First-principles data

According to PBE, the manganese sulfide MnS2 in Pnnm (under biaxial strain of +3% in the (001) plane) has an average volume per atom of 15 Å³/atom. In the lab, unstrained MnS2 (Pa-3) shows a volume of 18.76 Å³/atom (diffraction).
At the PBE level, the zirconium rhodium bismuth antimonide Zr2Rh2BiSb in R3m (+0.5% uniaxial deformation along [0001]) shows a unit-cell edge length a of 4.503 Å, a c-axis lattice parameter of 22.27 Å, a ρ of 9.159 g cm⁻³, a nearest-neighbor distance averaged over all atoms of 2.736 Å, a d_min(Bi–first shell) of 2.785 Å and a maximum first-shell bond length around bismuth of 2.815 Å.
According to PBEsol, CaC2-type LuC2 in I4/mmm (remark: without LO-TO splitting) has a top zone-centre optical mode of 1627 cm^-1.
According to PBE+U, the lithium cobalt zirconium fluoride LiCoZr2F11 in C2/m has a maximum site-projected spin moment of 2.810 Bohr magnetons.
According to PET-OMat-S+D3(BJ) (machine-learned potential), AsGa3Sb2 in I-4m2 (under biaxial strain of -1.5% in the (001) plane) has a ΔE vs. the undeformed cell of 3.423 meV atom⁻¹ and an average in-plane normal stress (+ tensile, − compressive) of -1.356 GPa.
According to r2SCAN, θ-Ni2Si has an average DOS within approximately ±0.2 eV of the Fermi level of 0.538 states/eV per atom.
According to LAK, ZrSi3O8 in Immm (remark: doubtful: it includes the strain energy of another functional's geometry) has an E_f of -2.9 eV/atom.
According to PBEsol, intermetallic Mn3Ir3Sn2 in P4mm has an average volume per atom of 15 Å³/atom.
At the PBE level, VZrRuN3 in P-6 shows an average DOS within approximately ±0.2 eV of the Fermi level of 0.567 states/eV per atom.
According to GLLB-SC, S3TeZn4 in Cm (remark: doubtful) has an orientationally averaged effective hole mass (harmonic average) of 0.368 m_0.
At the HSE06@PBE level, a sheet of GaS shows an E_vac − E_CBM of 3.6 eV.
According to AM05, RuRh in C2 (at 8 GPa) has an average DOS within approximately ±0.2 eV of the Fermi level of 0.876 states/eV per atom.
According to EAM (force field), intermetallic Au5Ag2 in R-3m has a single-crystal elastic constant C44 of 25.85 GPa, an isotropic Poisson ratio (VRH) of 0.402, a longitudinal wave speed cL in a polycrystal of 3.337 km s⁻¹, a speed of sound (shear waves, polycrystal) of 1.352 km s⁻¹ and a Debye temperature ΘD from the average sound velocity of 177.7 K.
According to MACE-MPA-0 (machine-learned potential), CdLi2Se4Si in I-4 has an average volume per atom of 25 Å³/atom.
According to GW (G0W0@PBEsol), rutile GeO2 in P4_2/mnm (TiO2 (rutile) type input geometry) has a calculated Eg^dir of 3.093 eV. Measurements on GeO2 (P42/mnm) find a band gap of 4.68 eV (rutile, 10 K, optical absorption).
At the non-SCC DFTB (tight binding) level, O2Si in Ima2 (+1% uniaxial deformation along [100]) shows a ΔE vs. the undeformed cell of 0.202 meV atom⁻¹ and a σ_uniaxial (tensile > 0) of 0.415 GPa.
According to PET-MAD-S 1.6 (machine-learned potential), the silver sodium chloride AgNaCl2 in R-3m has an average volume per atom of 22 Å³/atom.
According to PET-MAD-S 1.6 (machine-learned potential), the rubidium palladium telluride Rb2Pd3Te4 in Fddd (remark: without LO-TO splitting) has a top zone-centre optical mode of 199 cm^-1.
According to PBE, the zirconium tin sulfide ZrSn3S8 in R-3m (under biaxial strain of +0.75% in the (0001) plane) (remark: doubtful) has an orientationally averaged effective hole mass (harmonic average) of 1.030 m_0.
According to r2SCAN+D3(BJ), an isolated sheet of barium tin oxide BaSn3O4 (cell parameters taken from PbSn3O4) (remark: doubtful) has an E_vac − E_VBM of 5.8 eV.
At the WC level, the gallium aluminum oxide GaAlO3 in Cm shows an effective mass of electrons of 0.31 m_0.
At the PET-OMat-S (machine-learned potential) level, intermetallic Ni5CuSn6 in P-3m1 shows a polycrystalline shear modulus in the Voigt-Reuss-Hill approximation of 38.12 GPa, an E_Hill of 102.1 GPa, a single-crystal elastic constant C11 of 141.8 GPa, a single-crystal elastic constant C12 of 98.17 GPa, a single-crystal elastic constant C13 of 76.78 GPa and a single-crystal elastic constant C33 of 168.3 GPa.
According to PBE, the ruthenium tungsten oxide RuWO5 in I4mm has an E_f of -1.4 eV/atom.
According to PBEsol, K2Sn2O3 in I213 (-0.8% biaxial strain in the (111) plane) has a unit-cell edge length a of 8.283 Å, a ρ of 4.251 g cm⁻³, a nearest-neighbor distance averaged over all atoms of 2.275 Å, a d_min(K–first shell) of 2.794 Å, a maximum first-shell bond length around potassium of 2.969 Å and a strain component in the direction normal to (111) of 0.393 %. In experiments on unstrained K2Sn2O3 (rhombohedral, R-3m), the density is 3.98 g/cm³.
At the rVV10 level, CdCl2-type Cl2Co (+1.6% uniaxial deformation along [11-20]) shows a net magnetization of 1.0 μB per atom.
According to r2SCAN, Cd4SSe2Te in P3m1 (under biaxial strain of +1% in the (0001) plane) has an average volume per atom of 30 Å³/atom.
According to r2SCAN, cubic PbTiO3 in Pm-3m (at 8 GPa) has an effective mass of electrons of 0.68 m_0.
At the PBEsol level, L12 Ag3In (pressure: 20 GPa) shows a lowest optical phonon frequency at Γ (imaginary shown as negative) of 136.7 cm^-1.
At the PBEsol level, the hafnium zirconium nitride Hf3Zr2N5 in Immm (-3% uniaxial deformation along [010]) shows a calculated bandgap energy of 0.0 eV.
According to MACE-MPA-0 (machine-learned potential), Ge3Si8Sn in P3m1 (+2.4% (0001) biaxial strain, out-of-plane dimension fixed) has a ΔE vs. the undeformed cell of 13.73 meV atom⁻¹ and an average in-plane normal stress (+ tensile, − compressive) of 3.898 GPa.
At the PBE level, MgCdTe2 in R3m (-3% biaxial strain in the (0001) plane, other dimensions held) shows an effective mass of electrons of 0.12 m_0.
At the r2SCAN level, the cadmium mercury zinc telluride Cd2Hg2ZnTe5 in R3m shows a calculated bandgap energy of 0.4 eV.